[MACE-MPA-0 (machine-learned potential)] Au2NiSn [P4/mmm, tetragonal]: C44 = 14.36 GPa, polycrystalline Poisson's ratio ν (Hill average) = 0.417
[PET-OMat-S (machine-learned potential)] In3Al2N3P2 [Cm, monoclinic]: cell volume per atom = 17.1 A^3/atom
[r2SCAN meta-GGA] Ca6Si2NF [Fm-3m]: ΔH_f = -1.24 eV/atom
[PET-OMAD-S (machine-learned potential)] PbZn3Se3Te [Pmm2, orthorhombic]: cell volume per atom = 27.2 A^3/atom
[HSE06 hybrid DFT] BaAgBr6 [C2/m, monoclinic] (remark: doubtful: it includes the strain energy of another functional's geometry): ΔH_f = -0.90 eV/atom
[HSE06 hybrid DFT] Sr2SnO4 [Fddd, orthorhombic] (remark: doubtful: it includes the strain energy of another functional's geometry): ΔH_f = -2.39 eV/atom
[DFT (PBEsol)] Ta3Cr5 [Cmmm]: average DOS within approximately ±0.2 eV of the Fermi level = 0.688 states/eV per atom
[r2SCAN+rVV10] CrRhPd6 [P4/mmm, tetragonal], ε_biax = -3% in the (110) plane, all other strains zero (remark: doubtful): net magnetization = 0.00 μB/atom
[DFT (PBEsol)] IrPt4Ag3 [P3m1, trigonal], +0.5% isotropic strain within the (0001) plane: unit-cell edge length a = 2.770 angstrom, cell parameter along the c axis = 18.67 angstrom, ρ = 17.36 g/cm3, nearest-neighbor distance averaged over all atoms = 2.756 angstrom, minimum first-shell coordination distance d_min of Ag = 2.770 angstrom, distance from silver to the furthest atom in its first coordination sphere = 2.886 angstrom
[r2SCAN meta-GGA] V2ZrPd4Ge2Si2 [Immm, orthorhombic] (remark: doubtful): cell volume per atom = 15.5 A^3/atom
[DFT (PBEsol)] Sr3VN3 [Cmcm, orthorhombic]: effective mass of electrons = 0.98 m0
[DFT (PBEsol)] UPTe [P4/nmm, tetragonal]: cell volume per atom = 22.5 A^3/atom [expt.: UPTe (I4/mmm): volume 23.85 Å³/atom (diffraction)]
[DFT (PBEsol)] Rh4Ru5 [I4/mmm, tetragonal]: cell volume per atom = 13.4 A^3/atom
[HSE06 hybrid DFT] Pt7Ni [Fm-3m] (remark: doubtful): bulk elastic modulus = 279 GPa
[WC] B2 CoFe: net magnetization = 2.23 μB/atom [expt.: saturation moment per atom 2.5 μB (0 K)]
[DFT (PBEsol)] Fe2MnB2 [P4/mbm, tetragonal]: cell volume per atom = 8.4 A^3/atom